Co3Si4O12 [C2] by r²SCAN+U -> largest local moment 3.09 μB, μ_0M_s 0.00 T, min(E_non-FM) − EFM -6 meV per magnetic atom
CsCuSCl5 [C2/c] by r²SCAN+rVV10 (remark: the magnetic order is undecided) -> largest local moment 0.57 μB, μ_0M_s 0.00 T, min(E_non-FM) − EFM 0.0 meV per magnetic atom
CoMn2F6 [C2/c] by r²SCAN+U -> largest local moment 4.23 μB, μ_0M_s 0.00 T, min(E_non-FM) − EFM -13.6 meV per magnetic atom
GdBiSe3 [Pnma] by r²SCAN+rVV10 -> largest local moment 7.00 μB, μ_0M_s 0.00 T, min(E_non-FM) − EFM -1 meV per magnetic atom
C15 ZrV2 [Fd-3m] by r2SCAN meta-GGA -> largest local moment 1.18 μB, μ_0M_s 0.00 T, absolute DOS spin polarization at EF 0.0 %, min(E_non-FM) − EFM -35 meV per magnetic atom
Sr3Fe3O8 [C2/m] by r²SCAN+U+rVV10 -> largest local moment 3.83 μB, μ_0M_s 0.27 T, absolute DOS spin polarization at EF 100 %, min(E_non-FM) − EFM -138 meV per magnetic atom
brownmillerite Sr2Co2O5 [Pnma] by r²SCAN+U+rVV10 (remark: the magnetic order is undecided) -> largest local moment 2.70 μB, μ_0M_s 0.16 T, absolute DOS spin polarization at EF 79 %, min(E_non-FM) − EFM -27 meV per magnetic atom; vs measured: SrCoO2.5 (Ima2): ordered moment = 3.12 μB (for Co, give or take 0.13, the larger of two, on the octahedral site, at 10 K, by neutron diffraction, on a powder)
Ac4S3F2 [R-3m] by r²SCAN+rVV10 -> largest local moment 0.03 μB, μ_0M_s 0.03 T, absolute DOS spin polarization at EF 0.0 %, min(E_non-FM) − EFM 16.1 meV per magnetic atom
RbTiCl4 [Cmcm] by r²SCAN+U+rVV10 -> largest local moment 0.82 μB, μ_0M_s 0.00 T, min(E_non-FM) − EFM -15 meV per magnetic atom
niobium dioxide [P63/mmc] by r2SCAN meta-GGA (remark: the magnetic order is undecided) -> largest local moment 0.29 μB, μ_0M_s 0.00 T, absolute DOS spin polarization at EF 0.0 %, min(E_non-FM) − EFM -2.3 meV per magnetic atom
NaCr2F6 [Cccm] by r²SCAN+U (remark: the magnetic order is undecided) -> largest local moment 2.94 μB, μ_0M_s 0.27 T, min(E_non-FM) − EFM -50.2 meV per magnetic atom
BaEuSc2O5 [P4/mmm] by GGA-PBE -> largest local moment 6.53 μB, μ_0M_s 0.00 T, absolute DOS spin polarization at EF 0.0 %, min(E_non-FM) − EFM -1 meV per magnetic atom
EuS3 [P-421m] by r²SCAN+D3 -> largest local moment 6.83 μB, μ_0M_s 0.97 T, absolute DOS spin polarization at EF 89 %, min(E_non-FM) − EFM 2 meV per magnetic atom
BaMn4SiP2 [P4/mmm] by r2SCAN meta-GGA -> largest local moment 3.73 μB, μ_0M_s 0.00 T, min(E_non-FM) − EFM -282 meV per magnetic atom
MgTiMo2O6 [Imm2] by HSE06 hybrid DFT -> largest local moment 1.51 μB, μ_0M_s 0.00 T, min(E_non-FM) − EFM -94 meV per magnetic atom
KCo3O6 [C2/m] by r2SCAN meta-GGA -> largest local moment 0.90 μB, μ_0M_s 0.00 T, min(E_non-FM) − EFM -23 meV per magnetic atom